crystal; symmetry; theory; bulk modulus B0 [GPa]; observed
Bi2O3; C2/c; r2SCAN+rVV10; 33; Bi2O3 (alpha, monoclinic, P21/c): bulk modulus 85.4 GPa (powder, 300 K, high-pressure synchrotron XRD)
Mo2O5F2; #8; r2SCAN+rVV10; 60; -
BaTeF6; #14; r2SCAN+rVV10; 41; -
KZn4As2P; #166; r2SCAN+rVV10; 53; -
ZrTiO4; #141; r2SCAN+U; 204; ZrTiO4 (columbite-type (alpha-PbO2), disordered cations, Pbcn): bulk modulus 144 GPa (ceramic, 300 K, high-pressure x-ray diffraction)
GaMo2ReO8; #8; DFT (r2SCAN); 202; -
LiSiBS4; #82; DFT (r2SCAN); 49; -
ScPt4Sn5; P-6m2; DFT (PBEsol); 123; -
W2MoB6; #63; DFT (r2SCAN); 314; -
CuFeO(PO4); #62; r2SCAN+U; 149; -
Mo3N4; #176; DFT (r2SCAN); 220; -
MgZnO2; #166; DFT (r2SCAN); 179; -